[PET-OMat-S (machine-learned potential)] InAuSc₂ (P4/mmm) (remark: without LO-TO splitting): highest Γ-point phonon frequency = 217 cm-1
[vdW-DF3-opt2] GaCoFeTi (F4̄3m) (remark: without LO-TO splitting): highest Γ-point phonon frequency = 276 cm-1
[r2SCAN+rVV10] Hf3ZrSe8 (P-3m1) (remark: without LO-TO splitting): highest Γ-point phonon frequency = 267 cm-1
[r2SCAN meta-GGA] CZTSe (I4̄2m), uniaxially strained by -0.8% along [110] (remark: without LO-TO splitting): highest Γ-point phonon frequency = 229 cm-1 [expt.: unstrained Cu2ZnSnSe4 (I-4): highest zone-centre phonon = 236 cm⁻¹ (powder, Raman)]
[EAM (force field)] Ni₅Mo (Cmmm), at a pressure of 8 GPa (remark: without LO-TO splitting): highest Γ-point phonon frequency = 337 cm-1
[r2SCAN meta-GGA] Ta4CoSi (I422) (remark: without LO-TO splitting): highest Γ-point phonon frequency = 431 cm-1
[r2SCAN meta-GGA] NH₄At (Imm2), +2% biaxial strain parallel to (001) (remark: without LO-TO splitting): highest Γ-point phonon frequency = 3430 cm-1
[MACE-MPA-0 (machine-learned potential)] BaAl2Si2O8 (P-3) (remark: without LO-TO splitting): highest Γ-point phonon frequency = 1142 cm-1
[DFT (PBEsol)] Rb₄HCl₂Br (P2/m), uniaxially strained by +1% along [100] (remark: without LO-TO splitting): highest Γ-point phonon frequency = 435 cm-1
[r2SCAN meta-GGA] Pd₂Ta (Cmcm), +0.8% biaxial strain parallel to (001) (remark: doubtful; without LO-TO splitting): highest Γ-point phonon frequency = 214 cm-1
[DFT (PBEsol)] BaZrAsPO8 (Cm), -2.4% biaxial strain in the (001) plane (remark: without LO-TO splitting): highest Γ-point phonon frequency = 1128 cm-1
[r2SCAN meta-GGA] Sn₃Si₂Ge (Imm2) (remark: without LO-TO splitting): highest Γ-point phonon frequency = 383 cm-1
[DFT (PBEsol)] SrSbAsO₆ (P312) (remark: without LO-TO splitting): highest Γ-point phonon frequency = 680 cm-1
[DFT (PBEsol)] CoRu₂Mo (P4/mmm) (remark: without LO-TO splitting): highest Γ-point phonon frequency = 201 cm-1
[DFT (PBEsol)] Pd₅CuTi₂ (I4/mmm) (remark: without LO-TO splitting): highest Γ-point phonon frequency = 251 cm-1
[DFT (PBEsol)] PdMoNb (P4/nmm), +1% biaxial strain parallel to (001) (remark: without LO-TO splitting): highest Γ-point phonon frequency = 259 cm-1
[PET-OMAD-S (machine-learned potential)] AuPdCuMg (Pmmm) (remark: without LO-TO splitting): highest Γ-point phonon frequency = 282 cm-1
[r2SCAN meta-GGA] NaCsH₂I₄ (I422) (remark: without LO-TO splitting): highest Γ-point phonon frequency = 746 cm-1
[MACE-MPA-0 (machine-learned potential)] ScSr₂PO₆ (Fm3̄m) (remark: without LO-TO splitting): highest Γ-point phonon frequency = 725 cm-1
[r2SCAN+rVV10] PtSBr₂ (P2₁/m), -2% biaxial strain parallel to (100) (remark: without LO-TO splitting): highest Γ-point phonon frequency = 403 cm-1
[r2SCAN meta-GGA] Pb₅SnS₆ (P3̄1m) (remark: without LO-TO splitting): highest Γ-point phonon frequency = 241 cm-1
[PET-MAD-S 1.6 (machine-learned potential)] L12 Ag₃Au (Pm3̄m) (remark: without LO-TO splitting): highest Γ-point phonon frequency = 152 cm-1
[r2SCAN meta-GGA] ScAlN2 (R-3m) (remark: without LO-TO splitting): highest Γ-point phonon frequency = 702 cm-1
[PET-OMat-S (machine-learned potential)] Heusler Co₂MnSi (Fm3̄m), -1% biaxial strain parallel to (001) (remark: without LO-TO splitting): highest Γ-point phonon frequency = 309 cm-1